Simulation summary

At the B3LYP level, cubic SiB6 shows a calculated band gap of 0.91 eV. In the lab, SiB6 (Pnnm) shows a band gap of 0.5 eV (approximate).
At the DFT-r2SCAN level, chalcopyrite AgGaSe2 shows a calculated band gap of 0.82 eV. In experiments on it, the band gap is 1.83 eV.
According to AM05, NaCaB5O6(OH)6·5H2O (P-1) has a calculated band gap of 5.35 eV.
According to revTPSS, AgAuTe4 (P2/c) has a calculated band gap of 0.00 eV. Measurements on AgAuTe4 (P2/c) find a band gap of 0 eV (metallic, no gap).
According to r²SCANh, demicheleite-(Br) (BiSBr) (on the r2SCAN+rVV10 structure) has a calculated band gap of 2.79 eV. As measured, it has a band gap of 1.88 eV (SbSI type).
According to B3LYP, half-Heusler ZrNiSn (F-43m) has a calculated band gap of 1.05 eV. In experiments on it, the band gap is 0.66 eV (half-Heusler, single crystal, ARPES).
According to r²SCANh, ZrO2 (P42/nmc) has a calculated band gap of 5.51 eV. In experiments on it, the band gap is 5.8 eV (tetragonal).
At the B3LYP level, LiBH4 (Pnma) shows a calculated band gap of 8.77 eV.